First-principles data

orthorhombic SrGa₂Te₄ in Cccm, No. 66, Ag dopant on a Sr site, 1 in 4 / r²SCAN+SOC (remark: doubtful: it includes the strain energy of another functional's geometry) / energy of substitution 4.89 eV
monoclinic CuCd₂InSe₄ in Cm, No. 8, neutral Cd antisite on the In site, 32-atom cell / DFT-HSE06 / calculated maximum gap around the Fermi energy 0.755 eV / calculated E_gap (HOMO-LUMO) 0.000 eV; vs measured: undoped CuCd2InSe4 (alloy, F-43m): band gap = 1.05 eV
rhombohedral VO(11-20) surface in R-3m, No. 166, 6.6 Å film / DFT-HSE06 / magnetic moment 1.50 μ_B/atom
triclinic ThTlTe₂Cl in P-1, No. 2, Br dopant on a Cl site, 1 in 6 / DFT-HSE06 / calculated maximum gap around the Fermi energy 1.982 eV / calculated E_gap (HOMO-LUMO) 1.982 eV
orthorhombic BeZnTe₂ in Pmc2₁, No. 26, neutral Te vacancy (site 1 of 2), 32-atom cell, from the pure elements / DFT-r2SCAN / defect formation energy 3.59 eV
triclinic GaAlSbAs in P1, No. 1 / TASK / median photon energy of the optical transitions 4.784 eV
Ta5W4Zn, (101) film, about 13 Å thick ({510} on the underlying cubic axes) / vdW-DF3-opt2 / work function 4.23 eV
Cd2Hg2S3Te in Pm, Ga substituting for Hg (next to 3 S and 1 Te), 1 in 8 / GAM (remark: doubtful) / energy of substitution -0.67 eV